DFT-r2SCAN predicts that Ga5Pd3Dy2 (space group Ibam) has a formation energy of -0.82 eV/atom.

DFT-r2SCAN gives C14 Mg2Y a volume per atom of 26.1 Å³ per atom. In experiments on it, the volume is 25.47 Å³/atom (diffraction).

PBE0 gives NbOCl3·H2O (space group P21/m) a theoretical VBM–CBM gap of 5.17 eV.

DFT-r2SCAN gives NiHg2In2 (space group Pn-3m) a magnetic moment of 0.00 μB per atom.

phonons alone in r2SCAN, at 300 K predicts that InPt5Ge (space group P4/mmm) has a r2SCAN electron mean free path at 300 K of 11.2 nm.

DFT-PBE gives BaKSiP2 (space group Fmmm) a volume per atom of 29.6 Å³ per atom.

DFT-HSE06 gives calcite-type AlBO3 (space group R-3c) a theoretical VBM–CBM gap of 7.94 eV.

DFT-r2SCAN gives Sr4N2IF (space group R-3m) a mass density of 4.78 g cm⁻³, a formation energy ΔEcp relative to the most competing phases of 17 meV per atom and an atomisation energy per atom of 4.03 eV/atom.